Calculated properties

DFT-r2SCAN predicts that In2C3N6 [R-3c] has a cell volume per atom of 14.1 Å^3/atom.
AM05 gives NiSn [P213] a cell volume per atom of 15.8 Å^3/atom. Measurements on NiSn (P63/mmc) find a volume of 18.18 Å³/atom (diffraction).
r2SCAN-L gives CaLa [P-3m1, no. 164] a cell volume per atom of 40.0 Å^3/atom.
DFT-PBEsol gives ordered Ca2MgSb1.5As0.5 [Cm, no. 8] a cell volume per atom of 28.2 Å^3/atom.